TlO$_4$Cl (F$\bar{4}$3m, No. 216) by PBE => cell volume per atom 19.7 Å³/atom; vs experiment: volume 18.36 Å³/atom (diffraction)
Fe-Co-Ni compound Fe$_2$CoNi (P4/mmm, No. 123) by r²SCAN => DOS near E$_F$ (about ±0.2 eV) 0.946 states/eV per atom, ⟨v$_F$⟩ 3.240 10⁵ m/s, spin polarisation near the Fermi level -71.37 %, largest on-site spin moment 3.081 μ_B
Ba$_2$TiSnO$_6$ (barium titanium tin oxide) (P4/mmm, No. 123) by PBEsol => calculated minimum direct band gap 2.889 eV
Cd$_6$SSe$_5$ (P3m1, No. 156) by PBEsol => a-axis length 4.271 Å, c 20.92 Å, ρ 5.534 g cm⁻³, average nearest-neighbor distance 2.603 Å
La$_2$AgInSb$_4$ (lanthanum silver indium antimonide) (P$\bar{4}$m2, No. 115) by r²SCAN => a-axis length 4.437 Å, c 11.46 Å, ρ 7.270 g cm⁻³, average nearest-neighbor distance 3.151 Å, smallest first-neighbour distance of indium 3.072 Å, longest In bond length in the first coordination shell 3.138 Å
InGaAlSb$_3$ (indium gallium aluminum antimonide) (P3m1, No. 156) by AM05 => bulk modulus B 47 GPa
InGaSeTe (Ima2) by PBE (remark: without LO-TO splitting) => ω$_{max}$(Γ) 244 1/cm
Mo$_2$SSe$_2$Te (P3m1, No. 156), at a pressure of 4 GPa by PBE+D3(BJ) => frequency of the lowest Γ-point optical mode (negative values denote imaginary frequencies) 42.76 1/cm
NbP (niobium phosphide) (Fm$\bar{3}$m, No. 225) by PBEsol => polycrystalline P-wave velocity 6.862 km/s, speed of sound (shear waves, polycrystal) 3.730 km/s, Debye temperature (elastic) 493.6 K
Eu$_3$PBi (P$\bar{6}$m2, No. 187) by r²SCAN => cell volume per atom 39.8 Å³/atom
AlInO$_3$ (aluminum indium oxide) (R$\bar{3}$c, No. 167), +1% (0001) biaxial strain by MACE-MPA-0 (machine-learned potential) => strain energy 2.953 meV atom⁻¹, mean biaxial stress (tension positive) 4.546 GPa
ScNbSi$_2$ (scandium niobium silicide) (Amm2, No. 38) by rSCAN => DOS near E$_F$ (about ±0.2 eV) 0.650 states/eV per atom, ⟨v$_F$⟩ 3.556 10⁵ m/s